BiSb3Se6 (space group R3m, No. 160), Br_Se defect (site 2 of 6), 16.7% Br doping
functional: PBE+D3(BJ)
calculated occupied-unoccupied gap: 0.000 eV

IrWO5 (space group Pm)
functional: LDA
mean atomic volume: 12.7 A^3/atom

BiSI (space group Pnma)
functional: PBE
lattice constant a: 8.837 Å
b lattice parameter: 4.196 Å
cell length c: 11.35 Å
theoretical density: 5.805 g/cm³
mean nearest-neighbour (NN) spacing: 2.814 Å
minimum distance between any two atoms: 2.608 Å
expt.: a = 8.513, b = 4.176, c = 10.262 Å (powder X-ray diffraction, on the paper's own axes), density 6.75 g/cm³ (paraelectric phase I, X-ray density)

Ag2CuSn(010) slab (space group P21/m, No. 11), thickness t = 4.6 Å
functional: PBEsol+D3(BJ)
mean density of states in a window of roughly ±0.2 eV centred on E_F: 0.464 states/eV per atom

TaNbO5 (space group Pm, No. 6), Mo_Ta defect, sublattice concentration 1/4
functional: PBE
remark: doubtful: it includes the strain energy of another functional's geometry
substitutional energy: 3.55 eV

IrPtSi2(010) slab (space group Pmc21, No. 26), thickness t = 18.2 Å
functional: PBE
mean nearest-neighbour (NN) spacing: 2.403 Å
slab thickness d between the centres of the outermost atoms: 17.00 Å
minimum distance between any two atoms: 2.351 Å

L10 NiPd
functional: PBE
calculated E_g: 0.00 eV

MgAl2H8 (space group P-3m1, No. 164)
functional: HSE06
calculated E_g: 5.76 eV

orthorhombic FeB4
functional: r2SCAN
remark: doubtful
mean density of states in a window of roughly ±0.4 eV centred on E_F: 0.254 states/eV per atom

Fe4C (space group Pm-3m, No. 221), O_C defect, 25% O doping
functional: BLYP
mean density of states in a window of roughly ±0.4 eV centred on E_F: 1.013 states/eV per atom
electron spin polarization in an energy window around E_F: -55.45 %
net spin magnetic moment per cell: 39.41 μ_B
largest atomic spin magnetic moment: 2.959 μ_B

AgCuIn4 (space group I422), Li substituting for Ag, 1 in 4
functional: PET-OMAD-S (machine-learned potential)
substitutional energy: -0.41 eV

AlBP2 (space group Cm)
functional: PBE
theoretical density: 2.606 g/cm³
mean nearest-neighbour (NN) spacing: 2.087 Å
lattice constant a: 6.159 Å
b lattice parameter: 10.65 Å
cell length c: 5.816 Å
conventional-cell β: 90.16 °

KAgO2(010) slab (space group P21/c, No. 14), thickness t = 7.4 Å
functional: PBEsol
calculated E_g: 0.31 eV

VWO5 (space group Pm, No. 6)
functional: PBEsol
lattice constant a: 3.751 Å
b lattice parameter: 3.722 Å
cell length c: 6.507 Å
theoretical density: 6.010 g/cm³
mean nearest-neighbour (NN) spacing: 1.868 Å
mean interatomic distance between vanadium and its 6 nearest neighbouring atoms: 1.934 Å

In3NPAs(11-20) slab (space group P3m1, No. 156), thickness t = 8.1 Å
functional: PBE
ionization potential: 5.05 eV

ferroelectric LiTaO3 (space group R3c, No. 161)
functional: LDA
remark: doubtful: it includes the strain energy of another functional's geometry
formation enthalpy: -3.05 eV atom⁻¹
expt.: formation enthalpy -1419.2 kJ/mol (hexagonal, 298 K)

AuIn2Sb2 (space group P-1), neutral Sb-on-Au antisite, 30-atom cell
functional: rSCAN
mean density of states in a window of roughly ±0.4 eV centred on E_F: 0.374 states/eV per atom

Sn2PtS4Se2 (space group C2/m), sheet, 2 layers
functional: r2SCAN+D3(BJ)
calculated E_g: 1.35 eV

NiAs-type VP (space group P63/mmc)
functional: PBE
lattice constant a: 3.137 Å
cell length c: 6.265 Å
theoretical density: 5.094 g/cm³
mean nearest-neighbour (NN) spacing: 2.395 Å
minimum distance between any two atoms: 2.395 Å
expt.: a = 3.18, c = 6.22 Å (powder X-ray diffraction), density 5 g/cm³ (X-ray)

CoNiGeSi (space group Pmc21, No. 26)
functional: PBE
remark: doubtful: it includes the strain energy of another functional's geometry
formation enthalpy: -0.31 eV atom⁻¹

ordered InP0.5As0.5(110) slab (space group I-42d, No. 122), thickness t = 4.3 Å
functional: PBE
ionization potential: 5.25 eV

FeB-type TiSi(001) slab, thickness t = 4.9 Å
functional: PBE
electron work function: 4.25 eV

NiCuAl(110) slab (space group I4mm, No. 107), thickness t = 8.2 Å
functional: r2SCAN
remark: doubtful: it includes the strain energy of another functional's geometry
γ_surf: 1.60 J/m2

ordered AuAl1.75Ga0.25 (space group P-43m, No. 215)
functional: SevenNet-l3i5 (machine-learned potential)
isotropic shear modulus μ (Hill approximation): 18.01 GPa
Hill Young's modulus E_H: 50.85 GPa
max. Γ phonon freq. (computed cell): 254.2 cm-1
E_mix (ref. AuGa2 and AuAl2, both Fm-3m): 0.880 meV/atom
Poisson's ratio ν_H in the Hill approximation: 0.412
polycrystalline P-wave velocity: 3.940 km/s

ordered Cd0.75Zn0.25Se (space group P-43m, No. 215)
functional: SevenNet-0 (machine-learned potential)
mean atomic volume: 28.3 A^3/atom

cubic TiH2(111) slab, thickness t = 5.1 Å
functional: optB88-vdW
electron work function: 4.36 eV

LaPd2As2 (space group I4/mmm, No. 139)
functional: r2SCAN+rVV10
mean density of states in a window of roughly ±0.4 eV centred on E_F: 0.328 states/eV per atom

cubic NbC(001) slab, thickness t = 11.1 Å
functional: PBE
remark: doubtful: it includes the strain energy of another functional's geometry
γ_surf: 1.29 J/m2
expt.: NbC (Fm-3m): mean surface energy 2.35 J/m²

theta-CuGa2 (space group P4/mmm), neutral Cu-on-Ga antisite, 24-atom cell
functional: PBE
mean density of states in a window of roughly ±0.4 eV centred on E_F: 0.282 states/eV per atom

Cd3SSe2 (space group Cm, No. 8), v_Cd^× defect (site 4 of 6), 36 atoms per supercell, pure elements as reference
functional: PBEsol
remark: doubtful
formation energy E_f: 3.39 eV

covellite CuS (space group P63/mmc)
functional: PET-MAD-S 1.6 (machine-learned potential)
formation enthalpy: -0.30 eV atom⁻¹
expt.: formation enthalpy -53 kJ/mol (hexagonal)

ScGa2Al3N6 (space group Cm, No. 8)
functional: PBEsol
conduction-band effective mass: 0.45 mₑ